We ran DFT (r2SCAN) on Sn3In4O12 (P1) (remark: without LO-TO splitting) and found that its highest zone-center phonon is 711 cm⁻¹. We ran r²SCAN+rVV10 on Rb3Rh2Br9 (P63/mmc) (remark: without LO-TO splitting) and found that its highest zone-center phonon is 269 cm⁻¹. When MoZnN2 (P6_3/mmc) is calculated with DFT (r2SCAN) (remark: without LO-TO splitting), the highest zone-center phonon is 739 cm⁻¹. When VBaF7 (P2_1/m) is calculated with DFT (r2SCAN) (remark: without LO-TO splitting), the highest zone-center phonon is 659 cm⁻¹. When GeV4Te4S4 (F-43m) is calculated with DFT (r2SCAN) (remark: without LO-TO splitting), the highest zone-center phonon is 408 cm⁻¹. When FeRbSe2 (C2/c) is calculated with r²SCAN+rVV10 (remark: without LO-TO splitting), the highest zone-center phonon is 304 cm⁻¹. We ran r²SCAN+rVV10 on anti-K2NiF4-type Ca4Sb2O (remark: without LO-TO splitting) and found that its highest zone-center phonon is 353 cm⁻¹. When GaKH2 (Cmcm) is calculated with DFT (r2SCAN) (remark: without LO-TO splitting), the highest zone-center phonon is 1650 cm⁻¹. We ran r²SCAN+rVV10 on LiBa2AlS4 (P21/m) (remark: without LO-TO splitting) and found that its highest zone-center phonon is 471 cm⁻¹. When Ca4P6N12S (I-43m) is calculated with DFT (r2SCAN) (remark: without LO-TO splitting), the highest zone-center phonon is 1243 cm⁻¹. We ran DFT (r2SCAN) on double perovskite RuGdSr2O6 (remark: without LO-TO splitting) and found that its highest zone-center phonon is 745 cm⁻¹. When dhcp lanthanum (P6_3/mmc) is calculated with DFT (r2SCAN) (remark: has imaginary modes; without LO-TO splitting), the highest zone-center phonon is 69 cm⁻¹. We ran DFT (r2SCAN) on vanadium antimonate (VSbO4) (Pnna) (remark: has imaginary modes; without LO-TO splitting) and found that its highest zone-center phonon is 951 cm⁻¹. When KPb2C2O6F (P6_3/mmc) is calculated with r²SCAN+rVV10 (remark: without LO-TO splitting), the highest zone-center phonon is 1442 cm⁻¹. When HoAsS (Pnma) is calculated with DFT (r2SCAN) (remark: without LO-TO splitting), the highest zone-center phonon is 271 cm⁻¹. When magnesium aluminate (MgAl2O4) (Cmcm) is calculated with DFT (r2SCAN) (remark: without LO-TO splitting), the highest zone-center phonon is 806 cm⁻¹. Experimentally, MgAl2O4 (cubic spinel, Fd-3m) has a highest zone-centre phonon of 768 cm⁻¹ (single crystal, confocal Raman).